Calculated properties

phonons alone in r²SCAN, at 300 K gives V3MoP4 (P-6m2) a mean free path of conduction electrons at 300 K with the r2SCAN meta-GGA of 8.6 nm.
DFT-PBEsol gives CaSn (Cmmm) a net spin moment of 0.00 μ_B/atom.
DFT-r2SCAN gives WRe2Se4 (P-1) an εs of 11.9.
r²SCAN+rVV10 gives BaSiH6 (R-3m) a net spin moment of 0.00 μ_B/atom.
DFT-HSE06 predicts that BaBeS2 (I-4m2) has a computed bandgap of 2.28 eV.
DFT-PBEsol gives BaPbSn (P3m1) an αK_T (PBEsol, 300 K) of 1.53 MPa/K and an adiabatic temperature rise per unit pressure at 300 K (PBEsol) of 11.9 K/GPa.
DFT-r2SCAN gives Zn(SCN)2 (Fdd2) a density of 1.53 g/cc, an E_compound − E_competing phases of 299 meV per atom and a cohesive energy (E_coh) of 4.58 eV per atom.
r²SCAN+rVV10 predicts that HfGeTe4 (P-3m1) has an atomic volume of 30.0 Å^3/atom. Experiment gives HfGeTe4 (Cmc21) a volume of 29.03 Å³/atom (290 K, diffraction).
DFT-HSE06 gives cuprite (Cu2O) a net spin moment of 0.00 μ_B/atom.
DFT (LDA) predicts that CsLiS (P4/nmm) has an attenuation length at a wavelength of 30.4 nm from time-dependent DFT of 154.5 nm, an attenuation length at a wavelength of 58.4 nm from time-dependent DFT of 13.8 nm, a 30.4 nm reflectivity calculated with time-dependent DFT of 0.29 %, a 58.4 nm reflectivity calculated with time-dependent DFT of 7.2 % and an attenuation length at λ = 30.4 nm normalized to its value at λ = 58.4 nm of 11.2.
DFT-HSE06 predicts that AsTeI (Pnma) has a computed Eg (direct) of 1.35 eV.
r²SCAN+rVV10 predicts that TaNi2TeSe (Pnma) has an atomic volume of 18.5 Å^3/atom.
r²SCAN+rVV10 predicts that Rb2C6H (P-3m1) has a formation energy per atom of -0.10 eV per atom.
DFT-r2SCAN predicts that PdIn2Te3 (R-3m) has an atomic volume of 27.2 Å^3/atom.
DFT-HSE06 predicts that TlAgHgTe2 (Pnma) has a computed bandgap of 0.85 eV.
DFT-PBEsol gives NaCl-type LaTe a resistivity ρ at 300 K of 23.5 μΩ-cm. In experiments on LaTe (Fm-3m), the resistivity is 50 μΩ cm (NaCl type).